Simulation summary

Within DFT-PBE, cubic Mn$_{15}$V$_8$B$_6$ in Fm$\bar{3}$m is found to have a cell volume per atom of 10.5 Å3/atom.

tetragonal SiO$_2$ in I4/mmm (-1% strain applied along the [100] axis) was studied in Vashishta (force field), where its strain energy per atom equals 0.273 meV/atom and its longitudinal stress in uniaxial tension (+) or compression (−) equals -0.502 GPa.

rhombohedral CoGe in R$\bar{3}$m (biaxially strained by -0.5% in the (11$\bar{2}$0) plane) was studied in rev-vdW-DF2, where its magnetic moment per atom equals 0.08 μB/atom.

trigonal Mo$_3$Hf$_3$CN$_5$ in P3m1 was studied in DFT-PBE, where its lattice constant a equals 3.169 Å, its lattice parameter c equals 15.25 Å, its density ρ equals 11.34 g/cm³ and its mean nearest-neighbour distance equals 2.189 Å.

Within DFT (LDA), trigonal MoW$_2$VS$_8$ in P3m1 is found to have a magnetic moment per atom of 0.00 μB/atom.

Within CHGNet 0.3.0 (machine-learned potential), orthorhombic Ta$_2$O$_5$ in Cmmm ([010] axis strained by +2%, remaining dimensions unchanged) is found to have a lowest optical phonon frequency at Γ (imaginary shown as negative) of -43.21 cm⁻¹.

When HfCl4 (P2/c) is measured, the volume is 27.35 Å³/atom (diffraction). monoclinic HfCl$_4$ in P2/c was studied in PBE+D3(BJ), where its cell volume per atom equals 27.3 Å3/atom.

When unstrained NbN (P-6m2) is measured, the volume is 10.44 Å³/atom (diffraction). WC-type NbN in P-6m2 (+1% uniaxial strain along [0001]) was studied in MACE-MPA-0 (machine-learned potential), where its cell volume per atom equals 11.0 Å3/atom.

Measurements on unstrained AlMn2B2 (Cmmm) find a band gap of 0 eV (metallic, no gap). AlMn$_2$B$_2$ MAB phase ([100] axis strained by -2.4%, remaining dimensions unchanged) was studied in DFT-PBE, where its theoretical bandgap equals 0.00 eV.

monoclinic PdCo$_2$HfSi$_4$ in Pm (biaxially strained by -2.25% in the (010) plane) was studied in PW91, where its D(E) averaged from about 0.2 eV below to about 0.2 eV above E$_F$ equals 0.482 states/eV per atom.

As measured, MgF2 (P42/mnm) has a band gap of 12.2 eV. Within DFT-HSE06, orthorhombic MgF$_2$ in Pnma is found to have a theoretical minimum direct band gap of 8.297 eV.

Measurements on Cs2PdC2 (P-3m1) find a volume of 29.02 Å³/atom (diffraction). Cs2PdC2 in P-3m1 was studied in DFT-r2SCAN, where its cell volume per atom equals 29.5 Å3/atom.

Within DFT-r2SCAN, W5B2Si in I4/mcm is found to have a D(E) averaged from about 0.4 eV below to about 0.4 eV above E$_F$ of 0.496 states/eV per atom.

tetragonal Sn$_2$Ni$_2$La in I4/mmm (under 2 GPa pressure) was studied in MS2, where its theoretical bandgap equals 0.00 eV.

monoclinic ordered Mg$_{0.5}$Zn$_{0.5}$O in C2/m was studied in DFT-r2SCAN, where its lowest optical phonon frequency at Γ (imaginary shown as negative) equals 129.6 cm⁻¹, its orientationally averaged electronic relative permittivity ε$_r$,∞ equals 3.824 and its long-wavelength refractive index n$_∞$ averaged over polarisation directions equals 1.956.

Within PET-OMat-S+D3(BJ) (machine-learned potential), PbCd3Se4 in Cm is found to have a lowest optical phonon frequency at Γ (imaginary shown as negative) of 26.06 cm⁻¹.